| compound | symmetry | case | method | remark | result | experiment |
|---|---|---|---|---|---|---|
| Y6AlSb2 | P-62m | neutral Y vacancy defect (11-fold site), 27-atom cell, from the pure elements | DFT-LDA | doubtful: it includes the strain energy of another functional's geometry | defect formation enthalpy ΔHf 2.0 eV | - |
| Hf4AuSnN2 | P-6m2 | (11-20) surface, 4.8 Å film | HSE06 hybrid DFT | - | electronic density of states near the Fermi level (within about 0.2 eV) 0.498 states/eV per atom | - |
| MnFe2Ni3 | P4/nmm | (101) surface, 9.9 Å film | r2SCAN meta-GGA | - | specific surface energy 2.4 J m-2 | - |
| Cs2TaOCl5 | I4mm | neutral O vacancy, 36-atom cell | DFT (PBEsol) | doubtful: the moment doesn't fit the electron count, so bands are partly filled on this k-mesh | total spin magnetic moment of the cell 1.505 μ_B; largest single-site spin moment (m_max) 0.730 μ_B | - |
| Cu3Au-type VIr3 | - | Zr-for-vanadium substitution, 25% Zr | r2SCAN+SOC | - | electronic density of states near the Fermi level (within about 0.4 eV) 0.542 states/eV per atom | - |
| ScGaAl6N8 | Pm | neutral N vacancy defect (site 4 of 8), 32-atom cell | DFT (PBEsol) | doubtful | total spin magnetic moment of the cell 0.121 μ_B; largest single-site spin moment (m_max) 0.011 μ_B | - |
| CsCl-type ruthenium aluminide | - | Mg-for-Ru substitution, 1 in 32 | DFT (PBEsol) | - | electronic density of states near the Fermi level (within about 0.4 eV) 0.733 states/eV per atom | - |
| TiIr2RhAl4 | R-3m | (11-20) surface, 8.5 Å film | DFT (PBEsol) | not the ground state; doubtful | largest single-site spin moment (m_max) 0.000 μ_B | - |
| ZrNbSb | Pnma | (100) surface, 14.7 Å film | DFT-LDA | doubtful: it includes the strain energy of another functional's geometry | specific surface energy 2.3 J m-2 | - |
| Cd7ZnS6Se2 | P3m1 | neutral Se vacancy defect (next to 4 Cd), 48-atom cell, from the pure elements | rev-vdW-DF2 | doubtful: it includes the strain energy of another functional's geometry | defect formation enthalpy ΔHf 1.9 eV | - |
| Ta2V3Ni | R-3m | neutral Ni vacancy, 24-atom cell, from the pure elements | DFT (PBEsol) | - | defect formation enthalpy ΔHf 3.3 eV | - |
| LiNbO3-type zinc metagermanate | R3c | - | HSE06 hybrid DFT | - | calculated widest DOS gap near the Fermi level EF 3.712 eV; calculated gap between the highest occupied and lowest unoccupied levels 3.712 eV | - |
| CsRbLiSb | P21/m | - | r2SCAN meta-GGA | - | average volume per atom 41 Å³ per atom | - |
| Ge4Bi2TaNbO12 | P1 | - | r2SCAN+rVV10 | doubtful: it includes the strain energy of another functional's geometry | E_mix (ref. Ge2BiNbO6 and Ge2BiTaO6, both R3) 1.822 meV/atom | - |
| MgY2 | P4/mmm | - | mBEEF | - | electronic density of states near the Fermi level (within about 0.2 eV) 1.249 states/eV per atom | - |
| MoRu4Al3 | P4/mmm | neutral Al on the Ru site, 32-atom cell, from the pure elements | r2SCAN meta-GGA | - | defect formation enthalpy ΔHf 0.9 eV | - |
| HfTa2Nb2C5 | R-3m | neutral Hf vacancy, 40-atom cell | DFT (PBEsol) | - | electronic density of states near the Fermi level (within about 0.4 eV) 0.318 states/eV per atom | - |
| Ta5Co | C2/m | (100) surface, 14.4 Å film | r2SCAN meta-GGA | - | work function 4.0 eV | - |
| triclinic iridium ditelluride | - | (100) surface, 9.1 Å film | r2SCAN meta-GGA | - | calculated band gap 0.0 eV | bulk IrTe2 (C2/m): band gap = 0 eV (a metal, no gap) |
| WNi3 | P63/mmc | - | vdW-DF-cx | doubtful: it includes the strain energy of another functional's geometry | formation enthalpy -0.1 eV atom⁻¹ | - |
| YbZnPb | P63mc | (10-10) surface, 4.1 Å film | r2SCAN meta-GGA | - | work function 3.7 eV | - |
| MgZr2Sn | I4/mmm | - | DFT (PBEsol) | - | θD from elastic constants 338.7 K | - |
| Ti2FeCoSb2 | R3m | neutral Sb vacancy defect (next to 1 Co and 3 Fe), 24-atom cell | DFT-LDA | - | electronic density of states near the Fermi level (within about 0.4 eV) 0.530 states/eV per atom | - |
| yuanjiangite (AuSn) | - | Fe-for-Au substitution, 1 in 16 | r2SCAN meta-GGA | - | a-axis length 4.342 angstrom; unit cell dimension c 5.563 angstrom; mean dopant-site bond length (CN = 8) 2.760 angstrom; change in cell volume per atom -1.261 % | - |